Simulation summary

formula; space group; system; measured; theory; remark; result
YSI; R-3m; -; -; rev-vdW-DF2; -; energy of formation -2.06 eV/atom
orthorhombic ordered YFe2Si1.5Ge0.5; Amm2, no. 38; ε_biax = +1.2% in the (001) plane; -; r²SCAN; -; "density of states within about 0.2 eV of the Fermi level 0.737 states/eV per atom; energy relative to the unstrained cell 3.754 meV/atom; mean in-plane stress, positive in tension 3.397 GPa"
Z-phase TaCrN; -; -; -; MACE-MPA-0 (machine-learned potential); -; "shear modulus (Hill average) 122.4 GPa; Young's modulus (Hill average) 318.6 GPa; elastic constant C11 501.4 GPa; elastic constant C12 230.8 GPa; elastic constant C13 167.7 GPa; elastic constant C33 339.3 GPa"
monoclinic NiPt2Cu2Ga; P2/m, no. 10; -; -; WC; -; density of states within about 0.4 eV of the Fermi level 0.536 states/eV per atom
Ga5InN6; P3m1; -; -; r²SCAN; -; energy of formation -0.51 eV/atom
tetragonal FeRh2In; P4/mmm, no. 123; at 12 gigapascals; -; r²SCAN; -; "lattice constant a 3.039 Å; lattice constant c 6.117 Å; density 11.06 g/cm³; mean distance to the nearest neighbour 2.603 Å; shortest distance from In to its first shell of neighbours 2.713 Å; longest distance from In to its first shell of neighbours 3.059 Å"
monoclinic SiC (silicon carbide); C2/m, no. 12; -1.2% axial strain in the [100] direction; unstrained SiC (phase not stated): band gap 3.3 eV; PBE0; -; calculated band gap 1.65 eV
β-Sn; I41/amd; -; highest zone-centre phonon 125.1 cm⁻¹ (beta-Sn, body-centred tetragonal, 300 K, Raman scattering); GFN1-xTB (tight binding); without LO-TO splitting; top optical phonon 208 cm-1
rhombohedral In4Ga3P3As4; R3m, no. 160; -; -; r²SCAN; without LO-TO splitting; top optical phonon 362 cm-1
tetragonal WRu4Al3; I4/mmm, no. 139; -; -; r²SCAN+D3(BJ); -; density of states within about 0.2 eV of the Fermi level 0.292 states/eV per atom
orthorhombic CaSn2; Cmcm, no. 63; -; -; r²SCAN; without LO-TO splitting; top optical phonon 202 cm-1
monoclinic ordered In0.25Al0.75N; Pm, no. 6; -; -; PBEsol on HSE06 bands+SOC; -; "electron mobility at 300 K (mean over directions) 656.5 cm²/(V s); hole mobility at 300 K (mean over directions) 44.80 cm²/(V s)"
tetragonal CaZnMo2O8; I-4, no. 82; -; -; SG4; doubtful; hole mass (harmonic mean over directions) 2.053 m_e
tetragonal InO (indium monoxide); I4/mmm, no. 139; -; -; PBEsol on HSE06 bands+SOC; -; "electron mobility at 300 K (mean over directions) 665.0 cm²/(V s); electron mobility at 300 K (in the basal plane) 460.8 cm²/(V s); electron mobility at 300 K (along c) 1074 cm²/(V s); hole mobility at 300 K (mean over directions) 79.67 cm²/(V s); hole mobility at 300 K (in the basal plane) 8.296 cm²/(V s); hole mobility at 300 K (along c) 222.4 cm²/(V s)"
Ca2RhAgGa; Imm2; -; -; HSE; -; lowest optical phonon at the zone centre (negative if imaginary) 89.34 cm⁻¹
NaAuBaSe2; P2/c; -; -; r²SCAN; -; "lattice constant a 7.402 Å; lattice constant b 5.069 Å; lattice constant c 8.258 Å; density 5.697 g/cm³; mean distance to the nearest neighbour 2.710 Å; β of the conventional cell 104.2 °"
monoclinic CsRbOsO2F4; Cm, no. 8; -; -; HSE; doubtful: it includes the strain energy of another functional's geometry; energy of mixing from Rb2OsO2F4 and Cs2OsO2F4 in the C2/m structure 5.028 meV/atom
TaNbWRu3; Pm; -; -; LAK; -; calculated band gap 0.00 eV
orthorhombic CaLaNiCu; Amm2, no. 38; -; -; SevenNet-0 (machine-learned potential); -; lowest optical phonon at the zone centre (negative if imaginary) 64.14 cm⁻¹
trigonal Zn3S2Se; P3m1, no. 156; -; -; GW (G0W0 from PBE); -; calculated smallest direct gap 2.703 eV
orthorhombic Ce2CuO4; Cmce, no. 64; -; -; MACE-MPA-0 (machine-learned potential); without LO-TO splitting; top optical phonon 521 cm-1
orthorhombic BaYPt2; Amm2, no. 38; -; -; r²SCAN; -; energy of formation -0.96 eV/atom
rhombohedral ordered Cs1.5KLi0.5Sb; R-3m, no. 166; -; -; r²SCAN+D4; -; "lowest optical phonon at the zone centre (negative if imaginary) 34.15 cm⁻¹; mean electronic relative permittivity 5.870; long-wavelength refractive index (mean over directions) 2.423"
tetragonal Au2AgPd2Sn; P-4m2, no. 115; -; -; r²SCAN; -; resistivity times mean free path, ρλ (along c) 15.21 10⁻¹⁶ Ω m²
tetragonal BeHgSi2P4; I-4, no. 82; -; -; GGA-PBEsol; -; static permittivity 13.8
monoclinic ordered Zr0.5Ti0.5Si; P2_1/m, no. 11; -; -; r²SCAN; -; phonon-limited resistivity at 300 K 22.0 μΩ cm
triclinic Sn2Ge4Si3C3; P1, no. 1; -; -; HSE; -; volume 18.0 Å³/atom
zircon-type scandium vanadate; I4_1/amd, no. 141; -; highest zone-centre phonon 914.2 cm⁻¹ (powder, Raman); r²SCAN; without LO-TO splitting; top optical phonon 939 cm-1
monoclinic Nb9Fe2Ru; C2/m, no. 12; -; -; SevenNet-0 (machine-learned potential); -; volume 16.9 Å³/atom
SrMg5N2Sb2; I4/mmm; -; -; DFT-LDA; -; bulk modulus 81 GPa
orthorhombic Ru2PtNi; Cmmm, no. 65; ε_biax = +1.6% in the (100) plane; -; vdW-DF3-opt2; -; volume 13.6 Å³/atom
rock-salt zirconium nitride; Fm-3m, no. 225; +1.2% axial strain in the [001] direction; -; HSEsol; -; "density of states within about 0.2 eV of the Fermi level 0.275 states/eV per atom; mean Fermi velocity 12.06 10⁵ m/s; energy relative to the unstrained cell 3.155 meV/atom; uniaxial stress, positive in tension 6.867 GPa"